With vdW-DF2, we obtain for MgMn3Se2Te2 (space group P3m1) a highest spin moment of any atom of 4.607 Bohr magnetons.

Calculations on K3CeSb2S8 (space group P2_1/c) with MVS yield a highest spin moment of any atom of 1.087 Bohr magnetons.

Calculations on BaLaNiAsO6 (space group Cm) with PBEsol yield a highest spin moment of any atom of 1.526 Bohr magnetons.

Calculations on TiPt3Se6Te2 (space group P3m1) (at the lattice parameters of HfPt3Se6Te2) with HSE12 (remark: doubtful: the k-mesh, or the interpolation on it, may be too coarse) yield a highest spin moment of any atom of 0.093 Bohr magnetons.

With LDA, we obtain for NaBaVF6 (space group P312) (+1% biaxial strain parallel to (0001)) a highest spin moment of any atom of 1.711 Bohr magnetons, a strain energy of 0.559 meV per atom and a ⟨σ∥⟩ (tension positive) of 0.612 GPa.

With LDA, we obtain for Mn5B6 (space group Cmmm) (ferromagnetic) (remark: doubtful: the result may owe much to the strain of another method's geometry) a highest spin moment of any atom of 1.648 Bohr magnetons.

Calculations on PuO (space group R-3m) with r2SCAN yield a highest spin moment of any atom of 5.012 Bohr magnetons.

With LAK, we obtain for ScFeCr2O6 (space group R3) (remark: not the ground state) a highest spin moment of any atom of 4.170 Bohr magnetons.

With PBEsol, we obtain for NaTbSe2 (space group R-3m) (+1.5% biaxial strain parallel to (11-20)) a highest spin moment of any atom of 5.757 Bohr magnetons, a strain energy of 2.639 meV per atom and a ⟨σ∥⟩ (tension positive) of 1.159 GPa.

Calculations on NbFe3Te4 (space group P-43m) with r2SCAN yield a highest spin moment of any atom of 3.065 Bohr magnetons.

Calculations on Ba2MnReO6 (space group Fm-3m) with r2SCAN yield a highest spin moment of any atom of 4.470 Bohr magnetons.

With r2SCAN, we obtain for RbUO3 (space group Pm-3m) a highest spin moment of any atom of 1.086 Bohr magnetons. Experiment gives it an ordered moment of 0.2 μB (for U, roughly, at a low temperature, by neutron diffraction, on a powder).

Calculations on CdVF6 (space group Fm-3m) (ferromagnetic) with WC yield a highest spin moment of any atom of 0.947 Bohr magnetons.

Calculations on O (space group P4_2/mnm) with rev-vdW-DF2 yield a highest spin moment of any atom of 0.812 Bohr magnetons and an optical transition energy (median) of 13.63 eV.

With PBEsol, we obtain for Ir3Co (space group C2/m) (spin spiral with a rotation angle of 120°) a highest spin moment of any atom of 0.899 Bohr magnetons and a mean density of states in a window of roughly ±0.4 eV centred on EF of 1.214 states/eV per atom.

With HSE06, we obtain for SrRuFeO6 (space group P-31c) (-4.5% (0001) biaxial strain, out-of-plane dimension fixed) (remark: doubtful: two programs disagree under PBEsol) a highest spin moment of any atom of 2.594 Bohr magnetons and a strain energy of 59.76 meV per atom.

With PBEsol, we obtain for CdMnSe2 (space group Cm) a highest spin moment of any atom of 4.039 Bohr magnetons.

With TPSS, we obtain for Rb4OsO4 (space group C2/m) a highest spin moment of any atom of 1.294 Bohr magnetons.

With HSE12s, we obtain for VSn3S7Se (space group P3m1) a highest spin moment of any atom of 1.342 Bohr magnetons.

With r2SCAN+D3(BJ), we obtain for VOBr2 (space group Immm) (ferromagnetic) a highest spin moment of any atom of 1.121 Bohr magnetons.

Calculations on Ba2Fe2O5 (space group P4/mmm) (spin-parallel state) with PBEsol yield a highest spin moment of any atom of 2.863 Bohr magnetons, a mean density of states in a window of roughly ±0.4 eV centred on EF of 0.458 states/eV per atom and a spin polarization near EF of -27.46 %. When BaFeO2.5 (monoclinic vacancy-ordered perovskite, P21/c) is measured, the ordered moment is 4.2 μB (for Fe, 300 K, neutron powder diffraction).

With LDA+U, we obtain for Ba2UMnS6 (space group Fm-3m) a highest spin moment of any atom of 4.108 Bohr magnetons.

With r2SCAN, we obtain for Rb3RhO4 (space group I4/mmm) a highest spin moment of any atom of 0.931 Bohr magnetons.

Calculations on VTe2 (space group P6_3mc) (P = 0.5 GPa) with rev-vdW-DF2+SOC (remark: doubtful) yield a highest spin moment of any atom of 0.779 Bohr magnetons.